According to r2SCAN, Hf2Pt2Co2ZnGa in P-4m2 (at 6 GPa) (remark: doubtful: it relaxed to a cell whose proportions differ from the given one's by over 8%) has a volume of 14.7 Å³/atom.
At the N12 level, C4 Ta4 Zr1 in No. 87 shows a volume of 12.2 Å³/atom.
According to PET-OMAD-S (machine-learned potential), C5 Nb1 Zr5 in No. 12 (uniaxial strain ∥ [001]: -0.75%) has a volume of 13.4 Å³/atom.
At the HSE06 level, Al4As3Sb in R3m (+1% uniaxial strain along [0001]) shows a volume of 24.5 Å³/atom.
At the r2SCAN level, Mg2 O4 Sn1 in No. 12 shows a volume of 11.4 Å³/atom.
According to r2SCAN, Fe13Ge3 in Pm-3m (remark: doubtful) has a volume of 12.0 Å³/atom.
At the r2SCAN level, N1 Ti1 in No. 221 shows a volume of 11.6 Å³/atom. As measured, N1 Ti1 (Fm-3m) has a volume of 9.49 Å³/atom (diffraction).
According to r²SCAN+SOC, NbMoAl6 in P4/mmm (-1.5% uniaxial strain along [001]) has a volume of 15.2 Å³/atom.
According to HSE06, Ga4STe5 in C2/m (remark: doubtful: this method may have relaxed the cell to another structure than the given one) has a volume of 26.8 Å³/atom.
According to HSE06, Cd2 Se1 Te1 in No. 156 has a volume of 32.1 Å³/atom.
At the MS-B86bl level, Mo1 Pt7 in No. 187 shows a volume of 15.0 Å³/atom.
According to PBEsol, Ga1 Pt2 Zr1 in No. 131 has a volume of 16.4 Å³/atom.
According to rMS-RPBEl, Cd1 Hg1 Mg1 S3 in No. 20 has a volume of 25.4 Å³/atom.
According to r2SCAN, Pb2 S1 Sn2 Te3 in No. 99 has a volume of 32.5 Å³/atom.
According to HSE06, A15 Nb3Sn (uniaxial strain ∥ [001]: +1.6%) has a volume of 18.4 Å³/atom. Measurements on unstrained Nb3Sn (Pm-3n) find a volume of 18.64 Å³/atom (diffraction).
According to PET-OMat-S (machine-learned potential), CsI3 in R-3m has a volume of 77.0 Å³/atom. In the lab, CsI3 (Pnma) shows a volume of 47.45 Å³/atom (diffraction).
At the r²SCAN+D3(BJ) level, WTiSSe3 in C2/m (at 0.5 GPa) shows a volume of 20.4 Å³/atom.
According to PET-OMAD-S (machine-learned potential), Sb2 Si1 Zn1 in No. 33 has a volume of 27.0 Å³/atom.
According to r2SCAN, Li1 Na1 O2 Zn1 in No. 156 (uniaxial strain ∥ [0001]: -2.4%) has a volume of 10.6 Å³/atom.
At the r2SCAN level, Hf1 N2 Zr2 in No. 71 shows a volume of 14.4 Å³/atom.
According to PBEsol, Cu1 In4 Ni2 in No. 166 has a volume of 18.4 Å³/atom.
At the r²SCAN+D3(BJ) level, Li1 Na1 S1 Se3 V2 in No. 12 (biaxially strained by +3% in the (001) plane) shows a volume of 17.7 Å³/atom.
According to PBEsol, Al1 Au3 O6 in No. 12 (uniaxial strain ∥ [010]: -1%) (remark: doubtful: two programs disagree under PBEsol) has a volume of 12.4 Å³/atom.
According to EAM (force field), Ag5 Cu1 in No. 65 (biaxially strained by +3% in the (001) plane) has a volume of 16.4 Å³/atom.
At the LDA level, Ge2 Ni1 Zr1 in No. 129 shows a volume of 15.5 Å³/atom.
At the r²SCAN+rVV10 level, C6H10Cl4N4Pt in No. 2 (pressure: 0.5 GPa) shows a volume of 11.8 Å³/atom. When C6H10Cl4N4Pt (P-1) at ambient pressure is measured, the volume is 12.15 Å³/atom (293 K, diffraction).
At the MACE-MPA-0 (machine-learned potential) level, As1 In5 N4 in No. 160 shows a volume of 18.3 Å³/atom.
According to r2SCAN, PtAg3 in Pm-3m (at 12 GPa) has a volume of 15.5 Å³/atom.
At the PBEsol level, Be2Zn3S5 in R3m (+1.2% uniaxial strain along [0001]) shows a volume of 17.3 Å³/atom.
At the PET-OMat-S (machine-learned potential) level, As4 C1 Si2 in No. 41 shows a volume of 24.2 Å³/atom.
According to PBEsol, Ba1 H1 Mg1 P1 in No. 129 has a volume of 21.3 Å³/atom.
According to CHGNet 0.3.0 (machine-learned potential), Ga5P3As2 in C2 has a volume of 21.9 Å³/atom.